Calculated properties

compound & symmetry & system & experiment & method & result \\
\hline
orthorhombic Y$_{2}$NBr$_{3}$ & Ibam & - & - & PBE0@PBE & calculated band gap 4.9 eV \\
NaCl-type BaSe & - & - & band gap 3.7 eV & HSEsol & calculated band gap 2.7 eV \\
rhombohedral ScSbI$_{6}$ & R3 & - & - & PET-MAD-S 1.6+D3(BJ) (machine-learned potential) & volume 39 Å³ per atom \\
SnGeO$_{2}$ & - & 2D sheet & - & HSEsol & electron affinity 2.3 eV \\
orthorhombic W$_{3}$VGeSi$_{7}$ & Imm2 & - & - & SevenNet-0 (machine-learned potential) & bulk modulus 200 GPa \\
trigonal Ge$_{3}$Si$_{5}$ & P3m1 & - & - & LDA & volume 20 Å³ per atom \\
O3-lithium cobalt dioxide & - & +0.5% uniaxial strain along [0001] & unstrained LiCoO2 (α-NaFeO2 type, R-3m): a = 2.814, c = 14.052 Å, density 5.1 g/cm³ (theoretical (X-ray) density) & PBE & lattice constant a 2.846 Å; lattice constant c 14.08 Å; density 4.938 g/cm³; mean distance to the nearest neighbour 1.978 Å; shortest distance from Li to its first shell of neighbours 2.112 Å; longest distance from Li to its first shell of neighbours 2.112 Å \\
orthorhombic ZrTi$_{3}$O$_{8}$ & Pmmm & - & - & r2SCAN & hole mass (harmonic mean over directions) 2.197 m_e \\
rhombohedral CoAuSi$_{2}$As$_{2}$ & R3m & in the unit cell of CoZnSi$_{2}$As$_{2}$ & - & PBEsol & mean distance to the nearest neighbour 2.402 Å; mean distance from the Au site to its 8 nearest neighbours 2.657 Å \\
hexagonal TbSm$_{2}$Ni$_{12}$Zn$_{3}$ & P6/mmm & - & - & PBE & energy of formation -0.4 eV per atom \\
cubic Pd & Fm-3m & 6 GPa & Pd (Fm-3m) at ambient pressure: volume 14.71 Å³/atom (diffraction) & r²SCAN+SOC & volume 15 Å³ per atom \\
WTeSe & - & 2D sheet & - & PBEsol & ionization potential 4.9 eV \\